According to DFT-HSE06, Ga2Au2Ba (space group No. 129) has a density of states within about 0.4 eV of the Fermi level of 0.456 states/eV per atom.

At the DFT-PBEsol level, Cu2NiCoNbTi (space group No. 156) (periodic 1/1 multilayer) shows an energy of formation of -0.09 eV per atom.

According to DFT-PBEsol, FeNaF3 (space group No. 63) has a density of 3.926 g/cm³, a mean distance to the nearest neighbour of 2.113 Å, a lattice constant a of 2.925 Å, a lattice constant b of 10.50 Å, a lattice constant c of 7.482 Å and a mean distance from Fe to its 6 nearest neighbours of 2.075 Å. Experiment gives it a = 3.138, b = 10.209, c = 7.459 Å (300 K, diffraction, on the paper's own axes).

At the DFT-PBEsol level, B1 YN shows a volume of 14.3 Å³ per atom. Experimentally, it has a volume of 14.50 Å³/atom (diffraction).